- C15 Zn2Hf: vdW-DF2 unit-cell edge length a 7.517 Å; vs lab value: a = 7.32 Å (diffraction)
- trirutile cobalt(II) tantalate: PBE static dielectric constant ε_0 38.1; vs lab value: static permittivity = 29 (microwave dielectric measurement)
- KOs2O6 [Fd-3m]: HSE06+D3 E_form -1.05 eV/atom
- orthorhombic NGO: PBE0 (remark: 4f levels left out) theoretical energy gap 6.33 eV; vs lab value: band gap = 3.8 eV (single crystal)
- rocksalt lead sulphide: r2SCAN+D3 mean atomic volume 26.2 Å3/atom; vs lab value: volume = 25.91 Å³/atom (150 K, diffraction)
- rutile nickel difluoride: PBE0 unit-cell edge length a 4.675 Å, c 3.081 Å; vs lab value: a = 4.65, c = 3.08 Å (rutile)
- hexagonal perovskite Ta4Ba5O15: vdW-DF3-opt2 theoretical energy gap 3.06 eV; vs lab value: band gap = 3.9 eV (layered perovskite type, powder)
- B33 NiZr: HSEsol mean atomic volume 16.0 Å3/atom; vs lab value: volume = 16.65 Å³/atom (diffraction)
- orthorhombic SnCu2Tl2S4 [Ibam, #72]: AM05 mean atomic volume 22.4 Å3/atom; vs lab value: volume = 22.58 Å³/atom (175 K, diffraction)
- perovskite potassium cobalt trifluoride [Pm-3m, #221]: PBEsol+U (remark: of the electrons alone, at long wavelengths, on the crystal relaxed again in that, with a U of 3.32 eV on Co) RI 1.60, birefringence 0.00180; vs lab value: refractive index = 1.475 (at 589 nm)
- rocksalt cobalt monoxide [Fm-3m, #225]: B3LYP unit-cell edge length a 4.295 Å; vs lab value: a = 4.27 Å (fcc lattice)
- hexagonal lanthanum oxysulphide [P-3m1, #164]: vdW-DF2 unit-cell edge length a 4.141 Å, c 7.126 Å; vs lab value: a = 4.045 Å (hexagonal)